zinc-blende indium phosphide, under uniaxial strain of -2.25% in the [001] direction, other dimensions fixed
functional: GW (G0W0@LDA)
computed band gap: 1.32 eV
experiment: unstrained InP (sphalerite, F-43m): band gap 1.35 eV (at Γ)

trigonal Al2InPAs2 (P3m1), uniaxially strained by -2.25% along [1-100]
functional: WC
computed band gap: 0.61 eV

cubic rubidium bromide (Fm-3m), in the RbI lattice
functional: HSE06@PBE
computed band gap: 5.03 eV
experiment: unstrained RbBr (rock salt, Fm-3m): band gap 7.2 eV (mostly low-temperature values)

cubic rubidium iodide (Fm-3m), in the KI lattice
functional: GW (G0W0@PBE)
computed band gap: 6.35 eV
experiment: unstrained RbI (rocksalt, Fm-3m): band gap 6.1 eV

tetragonal beryllium zinc selenide BeZn2Se3 (I-4m2)
functional: HSE06@PBE
computed band gap: 3.06 eV

rock-salt hafnium nitride (Fm-3m), +2.4% isotropic strain within the (110) plane
functional: DFT-PBEsol
computed band gap: 0.00 eV
experiment: unstrained HfN (Fm-3m): band gap 0 eV (a metal, no gap)

cubic rubidium sulfide, external pressure of 6 GPa
functional: GW (G0W0@PBE)
computed band gap: 4.01 eV

layered RhLiO2 (R-3m), -3% equibiaxial strain in (0001), other strain components zero
functional: HSE06@PBE
computed band gap: 3.40 eV

InAl2P2As (I-4m2), +3% biaxial strain in the (001) plane, other dimensions held
functional: revTPSS
computed band gap: 1.58 eV

cubic boron arsenide (F-43m), uniaxially strained by +1.5% along [111]
functional: HSE06@PBE
computed band gap: 1.78 eV
experiment: unstrained BAs (cubic (zinc blende), F-43m): band gap 1.82 eV (single crystal, 300 K, UV-visible absorption)

B3 aluminum phosphide, +2.4% isotropic strain within the (001) plane
functional: HSE06@PBE
computed band gap: 2.03 eV
experiment: unstrained AlP (F-43m): band gap 2.43 eV

InGaN2 (P-4m2), +2% biaxial strain in the (110) plane, other dimensions held
functional: HSE06@PBE
computed band gap: 1.07 eV
experiment: In0.5Ga0.5N (alloy, wurtzite, P63mc): band gap 1.75 eV (film, 295 K, optical absorption)

LaI2 (Fm-3m)
functional: DFT (LDA)
computed band gap: 0.00 eV
experiment: LaI2 (I4/mmm): band gap 0 eV (metallic, no gap)

cubic aluminum arsenide, uniaxially strained by +3% along [001]
functional: GW (G0W0@PBE)
computed band gap: 1.90 eV
experiment: unstrained AlAs (F-43m): band gap 2.17 eV (300 K, indirect)

beta-cristobalite silica (I-42d)
functional: HSE03
computed band gap: 7.36 eV
experiment: SiO2 (quartz, P3121): band gap 9.0 eV (approximate)

cubic magnesium lead sulfide MgPb3S4 (Pm-3m)
functional: DFT (LDA)
computed band gap: 0.00 eV

dolomite (MgCaC2O6)
functional: DFT-PBE
computed band gap: 5.13 eV

half-Heusler PtHfGe, -1% isotropic strain within the (110) plane
functional: HSE06@PBE
computed band gap: 1.30 eV

Pt (Fm-3m), at 20 GPa
functional: DFT-PBE
computed band gap: 0.00 eV
experiment: Pt (Fm-3m) at ambient pressure: band gap 0 eV (a metal, no gap)

AuCu3-type In3Y, external pressure of 4 GPa
functional: DFT-PBEsol
computed band gap: 0.00 eV
experiment: In3Y (L1_2, Pm-3m) at ambient pressure: band gap 0 eV (a metal, no gap)

tetragonal WMoAgAl5 intermetallic (P4/mmm), in the WMoCuAl5 lattice
functional: DFT-r2SCAN
computed band gap: 0.00 eV

tetragonal ordered Sn0.125Si0.875 (P-4m2)
functional: TASK
computed band gap: 0.68 eV

rhombohedral aluminum carbide (R-3m), -2.4% isotropic strain within the (0001) plane
functional: DFT (LDA)
computed band gap: 1.21 eV
experiment: unstrained Al4C3 (R-3m): band gap 3.0 eV (approximate value)

MgZnSe2 (P-4m2)
functional: GLLB-SC
computed band gap: 3.34 eV

rock-salt CsF (Fm-3m), at 2 GPa
functional: HSE06@PBE
computed band gap: 7.62 eV
experiment: CsF (rock salt, Fm-3m) at ambient pressure: band gap 9.8 eV (mostly low-temperature values)

body-centered cubic tungsten, -1% isotropic strain within the (111) plane
functional: DFT-PBEsol
computed band gap: 0.00 eV
experiment: unstrained W (Im-3m): band gap 0 eV (a metal, no gap)

rosiaite-type lead metaantimonate
functional: HSE06@PBE
computed band gap: 3.06 eV
experiment: band gap 3.54 eV (powder, UV-vis diffuse reflectance)

trigonal ordered Ge0.25Si0.75 (P3m1), under uniaxial strain of -1.5% in the [0001] direction, other dimensions fixed
functional: GW (G0W0@PBE)
computed band gap: 0.77 eV

WC-type molybdenum phosphide, +4.5% isotropic strain within the (10-10) plane
functional: DFT-r2SCAN
computed band gap: 0.00 eV
experiment: unstrained MoP (P-6m2): band gap 0 eV (a metal, no gap)

tetragonal gallium aluminum nitride Ga2AlN3 (I-4m2), +1% equibiaxial strain in (001), other strain components zero
functional: DFT-PBE
computed band gap: 2.42 eV
experiment: Ga2AlN3 (alloy, P63mc): band gap 4.09 eV (film, photoluminescence peak)

cristobalite-type boron phosphate, external pressure of 16 GPa
functional: rVV10
computed band gap: 7.71 eV

hexagonal lanthanum chloride
functional: rSCAN
computed band gap: 4.54 eV
experiment: band gap 7.0 eV